formula, space group, method, mean atomic volume [Å^3/atom], experimental value
Ga1 In2 Pd4 Y1, No. 166, r2SCAN, 17.8, -
Ba1 Ga2 Rh1, No. 59, r2SCAN, 23.6, -
C₇H₁₃Cl₂N₃OPt, No. 2, r2SCAN+rVV10, 10.1, -
Ba1 F12 Ta2, No. 1, r2SCAN, 16.6, -
BaNdAgTe2Se, Cmcm, r2SCAN+rVV10, 31.1, -
Sr3Cr2O8, P1, r2SCAN+U, 13.8, Sr3Cr2O8 (R-3m): volume = 13.89 Å³/atom (diffraction)
La6Sb5Te, C2/m, r2SCAN+rVV10, 34.6, -
MgHf2Nb3N6, C2/m, r2SCAN, 10.9, -
Pt7InSn2Bi2, I4/mmm, r2SCAN, 21.2, -
Al14 Ti1, No. 136, r2SCAN, 16.3, -
triclinic iron(III) vanadate, -, r2SCAN+U, 13.0, volume = 12.85 Å³/atom (diffraction)
Sr2YbS3, P-3m1, r2SCAN+rVV10, 25.1, -